* orthorhombic Ti3C [Immm]: MACE-MPA-0 (machine-learned potential) (remark: without LO-TO splitting) highest-frequency Γ mode without LO–TO splitting 514 cm-1
* tetragonal NbIr [P4/mmm], (110) in-plane biaxial strain of -0.8%: r2SCAN V/N 15.8 Å3/atom [lab value: unstrained NbIr (P4/mmm): volume = 15.65 Å³/atom (diffraction)]
* Ca4NAsTe [Cmcm]: PBEsol formation enthalpy -1.30 eV per atom
* SrCaN12 [F222]: LDA (remark: doubtful: it includes the strain energy of another functional's geometry) formation enthalpy -0.45 eV per atom
* orthorhombic Ti4CN3 [Pmmm], at the lattice parameters of Zr4CN3: r2SCAN mean NN distance 2.286 Å, average distance from the Ti site to its 6 nearest neighbors 2.310 Å
* BAl3P3Sb [Pmm2]: LDA lowest q = 0 optical phonon frequency ν_opt (minus sign if imaginary) 61.34 cm-1
* tetragonal LaZnSi [I-4m2], at the lattice parameters of LaAuSi: r2SCAN+D4 electronic density of states near the Fermi level (within about 0.2 eV) 0.589 states/eV per atom
* BaLiCuSi [R3m]: MS-B86bl calculated band gap 0.00 eV
* trigonal Ti3Ta3Al2C4 [P-3m1]: PET-MAD-S 1.6 (machine-learned potential) Hill-averaged shear modulus GH 117.0 GPa, VRH Young's modulus 284.6 GPa, elastic constant C11 305.8 GPa, elastic constant C12 83.04 GPa, elastic constant C13 109.4 GPa, elastic constant C33 292.4 GPa
* rhombohedral Sc2Co3Ga [R-3m], ε_[1-100] = -0.5%, uniaxial: LDA calculated band gap 0.00 eV
* monoclinic SrPb5Se6 [C2/m]: PBEsol (remark: doubtful) one-third of the trace of the high-frequency dielectric tensor 16.27, static refractive index n(0) averaged over directions 4.034
* tetragonal LaLuZrGa2 [I-4m2], external pressure of 8 GPa: optB88-vdW electronic density of states near the Fermi level (within about 0.2 eV) 0.994 states/eV per atom
* orthorhombic ScMo5 [Cmmm]: vdW-DF V/N 16.9 Å3/atom
* tetragonal Y2CuZnBi2O2 [P-4m2]: PBEsol+U V/N 19.4 Å3/atom
* tetragonal Pd5In2Cu [I4/mmm]: PBEsol V/N 15.3 Å3/atom
* monoclinic Cd4Se2STe [Pm]: revTPSS V/N 29.7 Å3/atom